Calculated properties

PBE+D3(BJ) predicts that Sb4S3Se3 (P21/m) (+1% biaxial strain in the (001) plane) has a calculated smallest direct gap of 0.917 eV. Experimentally, Sb4S3Se3 (alloy, Pnma) has a band gap of 1.33 eV (nanostructure, optical absorption).

HSE06 gives BaPbPI (Pmm2, #25) (under an applied pressure of 0.5 GPa) a calculated smallest direct gap of 1.263 eV.

GLLB-SC predicts that HfSnO4 (Cmmm, #65) (-1.2% [001] uniaxial strain) has a calculated smallest direct gap of 4.943 eV.

r²SCAN0 predicts that Y3InN4 (R-3m, #166) (-1.6% [0001] uniaxial strain) has a calculated smallest direct gap of 3.550 eV.

PBE gives ordered Sc0.5Al0.5N (P4/mmm, #123) a calculated smallest direct gap of 0.723 eV.

rSCAN gives γ-TaNO (-0.8% (001) biaxial strain) a calculated smallest direct gap of 2.864 eV. Measurements on unstrained TaNO (C2/m) find a smallest direct gap of 2.59 eV (powder, optical).

PBEsol predicts that TlBr (Pm-3m, #221) (in the TlCl lattice) has a calculated smallest direct gap of 1.221 eV. In the lab, unstrained TlBr (CsCl structure, Pm-3m) shows a smallest direct gap of 3.02 eV (4.2 K, X6+ to X6-).

HSE06@PBE gives Li2Ba2Mg2O5 (P-3m1, #164) a calculated smallest direct gap of 3.555 eV.

PBE gives Ba2HfO4 (I4/mmm, #139) a calculated smallest direct gap of 3.637 eV.

PBE0@PBE gives Pb2YTaF12 (C222, #21) a calculated smallest direct gap of 7.020 eV.

GW (G0W0 from PBE) predicts that ScTaO4 (P-4m2) has a calculated smallest direct gap of 4.102 eV.

HSE03 predicts that Ba2ZrTiO6 (P4mm, #99) (-2% [100] uniaxial strain) has a calculated smallest direct gap of 3.851 eV.

HSE06 predicts that Cs2Zn3ZrF12 (R-3m) (+3.6% biaxial strain in the (0001) plane, other dimensions held) has a calculated smallest direct gap of 5.969 eV.

HSE06@PBE predicts that ordered WS1.5Se0.5 (Cm, #8) (-0.5% [010] uniaxial strain) has a calculated smallest direct gap of 2.003 eV.

HSEsol predicts that Al5InGa2Sb2As6 (Pm, #6) (+2% [010] uniaxial strain) has a calculated smallest direct gap of 1.390 eV.

r²SCAN+D3(BJ) predicts that BiTeCl (P6_3mc, #186) (+0.8% (0001) biaxial strain) has a calculated smallest direct gap of 1.439 eV. In experiments on BiTeCl (P63mc), the band gap is 0.77 eV (an absorption edge that doping may raise slightly, at 5 K, by infrared transmission, on thin flakes).

HSEsol gives ordered Ga0.5Al0.5As (P3m1, #156) (-0.8% (0001) biaxial strain) a calculated smallest direct gap of 1.566 eV.

PBE0 gives ScAl2N3 (P3m1, #156) (+1% (0001) biaxial strain) a calculated smallest direct gap of 5.021 eV.

LDA predicts that YSc4In2N7 (Cm, #8) has a calculated smallest direct gap of 0.785 eV.

HSE06 predicts that marcasite-type FeSe2 (Pnnm, #58) (ε = +2.4% along [010], all other strain components zero) (remark: doubtful) has a calculated smallest direct gap of 2.056 eV.

PBE+D3(BJ) gives Ga2SeS (P63mc) (-1% uniaxial strain along [1-100]) a calculated smallest direct gap of 1.281 eV.

PBE0@PBE gives a sheet of GaTe (-1% biaxial strain in its plane) a calculated smallest direct gap of 2.740 eV.

GW (G0W0 from PBE) gives α-WO3 (P4/nmm, #129) (-1.5% (110) biaxial strain) a calculated smallest direct gap of 1.126 eV. As measured, unstrained WO3 (P21/c) has a smallest direct gap of 3.5 eV (direct optical gap, photoelectrochemical).

GW (G0W0 from LDA) predicts that ordered AlP0.5As0.5 (P3m1, #156) (+2.4% (0001) biaxial strain) has a calculated smallest direct gap of 1.949 eV.